First-principles data

## LaAu₂Li₂ in I4/mmm, biaxial ε∥ = +1.6%, (001) plane
HSE06 results
atomic volume: 22 Å³/atom

## Ba₂CN₂H₂ in P-3m1
r2SCAN results
atomic volume: 21 Å³/atom

## elemental sulfur (S) in C2/m, under 6 GPa pressure
LDA results
atomic volume: 17 Å³/atom
experiment: S (Fddd) at ambient pressure: volume 25.52 Å³/atom (diffraction)

## Sr₂Pt₃CdSb₄ in P-4m2
r2SCAN results
atomic volume: 24 Å³/atom

## Zr₂TiV₆Mn₃ in Immm, uniaxial [001] strain of +1%
HSE06 results
atomic volume: 14 Å³/atom

## WAu₃ in Pmmn
PBEsol results
atomic volume: 17 Å³/atom

## Pb₂SSe in P4/mmm
PET-OMat-S (machine-learned potential) results
atomic volume: 29 Å³/atom

## RhCu₇ in P-6m2
MACE-MPA-0 (machine-learned potential) results
atomic volume: 14 Å³/atom

## LaLu₂TaO₇ in Cmcm, biaxial ε∥ = -0.75%, (001) plane
PBEsol results
atomic volume: 13 Å³/atom

## Ti₄W₅ in P-3m1, biaxial ε∥ = +1%, (10-10) plane
r2SCAN results
atomic volume: 16 Å³/atom

## Sn₃S₂SeTe₃ in R3
rev-vdW-DF2 results
atomic volume: 28 Å³/atom

## C₇H₄F₂Se in P2₁/m
r2SCAN+D3(BJ)-ATM results
atomic volume: 14 Å³/atom